compound	symmetry	system	method	remark	result	experimental value
BaSe$_2$S	Cc	-	GGA-PBEsol	-	electron effective mass 0.82 electron masses	-
Ga5AlN6	Cmmm	+1% biaxial strain in the (001) plane	GGA-PBEsol	-	energy relative to the unstrained cell 2.092 meV/atom; mean in-plane stress, positive in tension 3.551 GPa	-
Pb$_2$Hg$_2$MgS$_5$	Imm2	-	GGA-PBEsol	-	volume 28.1 Å³ per atom	-
Sn$_2$HfS$_3$Se$_3$	R3	-	HISS	-	calculated band gap 1.43 eV	-
Sc$_2$GeSb$_2$Te$_7$	P$\bar{3}$m1	+2% biaxial strain in the (0001) plane	DFT-LDA	-	calculated band gap 0.21 eV	-
Mg$_2$Ba$_2$P$_2$O	P6$_3$/mmc	-	GGA-PBEsol	-	bulk modulus 57 GPa	-
HfGeO$_4$	P2$_1$2$_1$2	-	GGA-PBEsol	-	formation energy -2.55 eV per atom	-
Al$_3$V$_2$	C2/m	-2% uniaxial strain along [001]	GGA-PBEsol	-	lowest optical phonon at the zone centre (negative if imaginary) 196.5 cm⁻¹	-
BiZnS$_2$I	C2/m	-	DFT-LDA	-	calculated smallest direct gap 1.869 eV	-
SnSb$_2$Te$_4$	R$\bar{3}$m	-	BEEF-vdW	-	volume 34.8 Å³ per atom	volume = 31.94 Å³/atom (diffraction)
HfLi$_2$Na$_2$O$_4$	C2/m	-	r2SCAN+D3(BJ)-ATM	doubtful	hole mass (harmonic mean over directions) 1.412 m_e	-
MnCu$_4$Se$_4$	I$\bar{4}$2m	-	PBEsol+DMFT	-	calculated band gap 0.00 eV	-
AlGa$_2$As$_3$	C222$_1$	-	r²SCAN	-	lowest optical phonon at the zone centre (negative if imaginary) 79.55 cm⁻¹; mean lattice thermal conductivity at 300 K 31.94 W/(m K); mean lattice thermal conductivity at 300 K with a single isotope of each element 32.40 W/(m K)	-
PbSi$_5$C$_6$	C222	-	GGA-PBEsol	-	transverse speed of sound in a polycrystal 5.460 km/s; elastic Debye temperature 797.6 K	-
SrBrI	C2/m	-	rVV10	-	calculated band gap 3.57 eV	SrBrI (Pnma): optical gap = 5.7 eV (78 K)
CuAuCa$_2$	P4/mmm	-	GGA-PBEsol	-	elastic constant C13 39.73 GPa; elastic constant C33 74.33 GPa; elastic constant C44 27.39 GPa; Drude plasma energy (mean over directions) 6.352 eV; Drude plasma energy (in the basal plane) 6.422 eV; Drude plasma energy (along c) 6.209 eV	-
AlIn$_2$P$_2$As	P3m1	-3% biaxial strain in the (0001) plane	M06	-	calculated smallest direct gap 2.217 eV	-
SnIn$_2$AgAu$_2$	P$\bar{4}$m2	-2.25% biaxial strain in the (001) plane	HSE	-	calculated band gap 0.00 eV	-
InCd$_2$AgSe$_4$	I$\bar{4}$2m	-	GGA-PBEsol	-	bulk modulus 53 GPa	-
Hg3S2Se	Cmc21	-	GGA-PBEsol	-	lowest optical phonon at the zone centre (negative if imaginary) 22.55 cm⁻¹; mean lattice thermal conductivity at 300 K 0.963 W/(m K); mean lattice thermal conductivity at 300 K with a single isotope of each element 0.965 W/(m K)	-
HgPt$_4$	R$\bar{3}$m	-	r²SCAN	-	formation energy 0.07 eV per atom	-
SnRu$_2$MnSc$_2$	P$\bar{3}$m1	-	MACE-MPA-0 (machine-learned potential)	-	bulk modulus 128 GPa	-
Al$_3$NiAu$_2$Ti$_2$Hf	Amm2	-	GGA-PBEsol	-	bulk modulus 149 GPa	-
NaPt3B	P6/mmm	-	mBEEF	-	formation energy -0.52 eV per atom	-